PET-OMat-S (machine-learned potential) run on KBe2BO3F2 (space group R-3c) finished: atomic volume = 12.5 Å³ per atom; vs experiment: volume = 11.77 Å³/atom (298 K, diffraction)
DFT (PBEsol) run on wurtzite indium nitride (space group P63mc, hexagonal), +3% biaxial strain in the (10-10) plane finished: atomic volume = 16.0 Å³ per atom; vs experiment: unstrained InN (P63mc): volume = 15.39 Å³/atom (diffraction)
DFT (PBE) run on silica (space group Cc, monoclinic), +3% uniaxial strain along [010] finished: atomic volume = 16.2 Å³ per atom; vs experiment: unstrained SiO2 (Cc): volume = 14.74 Å³/atom (diffraction)
PBE+D3(BJ) run on NiPS3 (space group C2/m) (remark: not the ground state) finished: atomic volume = 17.7 Å³ per atom
RPBE+D3 run on ordered CuTe0.5Se0.5 (space group P-6m2, hexagonal), -1% biaxial strain in the (0001) plane finished: atomic volume = 18.8 Å³ per atom
DFT (PBE) run on ordered Hg0.5Zn0.5S (space group P3m1, trigonal), -2% uniaxial strain along [11-20] finished: atomic volume = 23.3 Å³ per atom
PET-MAD-S 1.6 (machine-learned potential) run on yttrium hafnium copper silicide YHfCu2Si4 (space group P4mm, tetragonal) finished: atomic volume = 16.4 Å³ per atom
DFT (PBEsol) run on GaBN2 (space group P3m1, trigonal) finished: atomic volume = 8.6 Å³ per atom
PBE+U run on EuCo12B6 (space group R-3m) finished: atomic volume = 10.1 Å³ per atom
DFT (PBE) run on niobium nickel germanide Nb2Ni3Ge (space group P63/mmc, hexagonal) finished: atomic volume = 13.6 Å³ per atom
MACE-MPA-0 (machine-learned potential) run on SiGe (space group Pmma), +3% biaxial strain in the (010) plane finished: atomic volume = 22.6 Å³ per atom
SevenNet-l3i5 (machine-learned potential) run on cobalt nickel silicide CoNi4Si10 (space group I4/m, tetragonal), at 2.5 GPa finished: atomic volume = 13.0 Å³ per atom